First-principles data

| Crystal | Space group | Method | Remark | Volume [Å³ per atom] | expt. |
|---|---|---|---|---|---|
| Ge1 Hf1 O8 Ti2 | P3, #143 | DFT-PBEsol | - | 24.4 | - |
| cubic ZnS | - | SevenNet-0 (machine-learned potential) | - | 20.2 | volume = 19.09 Å³/atom (diffraction) |
| Ag2CO3 | P21/m | DFT-PBEsol | - | 12.3 | volume = 12.57 Å³/atom (diffraction) |
| Si3 Sn1 | R3m, #160 | GFN1-xTB (tight binding) | - | 24.1 | - |
| S1 Sr2 Te1 | P4/mmm, #123 | DFT-r2SCAN | - | 33.0 | - |
| Cu1 Ir1 Pt1 | P3m1, #156 | DFT-PBE | - | 14.2 | - |
| Hg1 S4 Se2 Zn5 | Cm, #8 | DFT-PBEsol | - | 21.1 | - |
| Al1 Ga2 In1 Sb4 | R3m, #160 | PET-OMat-S (machine-learned potential) | - | 31.7 | - |
| Cu1 In1 O2 | R3m, #160 | DFT-PBEsol | - | 13.5 | Cu1 In1 O2 (R-3m): volume = 13.60 Å³/atom (diffraction) |
| 3C-SiC | - | SCAN | - | 10.3 | volume = 10.35 Å³/atom (diffraction) |
| quartz (SiO2) | P3221, #154 | rigid-ion Morse (force field) | - | 12.7 | volume = 12.54 Å³/atom (diffraction) |
| AlH3 | R-3c | MACE-MPA-0+D3(BJ) (machine-learned potential) | - | 8.5 | AlH3 (Pnnm): volume = 9.52 Å³/atom (293 K, diffraction) |
| Ca4 Se3 Te1 | Pm-3m, #221 | DFT (LDA) | - | 26.1 | - |
| Mg4Cd4S4Te3Se | Imm2 | PET-OMAD-S (machine-learned potential) | - | 27.5 | - |
| Si1 Sn7 | P-43m, #215 | GFN1-xTB (tight binding) | - | 32.5 | - |
| hcp Zn | - | vdW-DF-C09 | - | 13.3 | volume = 15.21 Å³/atom (diffraction) |
| Sn3Si2Ge11 | Pm | GFN1-xTB (tight binding) | - | 25.5 | - |
| P2 Zr1 | Pnma, #62 | DFT-PBEsol | - | 16.2 | volume = 16.69 Å³/atom (diffraction) |
| Cu1 Sn4 | Ccce, #68 | PET-MAD-S 1.6 (machine-learned potential) | doubtful | 24.9 | - |
| Cl3 Cs1 Mg1 | P63/mmc, #194 | DFT-PBEsol | - | 27.6 | - |
| In2Al8P5As5 | Cm | DFT-r2SCAN | - | 22.6 | - |
| C2 Si1 Ta1 | R3m, #160 | DFT-r2SCAN | - | 12.3 | - |
| Ag3 O4 Sb1 | P-43n, #218 | DFT-PBEsol | - | 14.9 | - |
| In4Al2P3As3 | Cm | DFT (LDA) | - | 24.7 | - |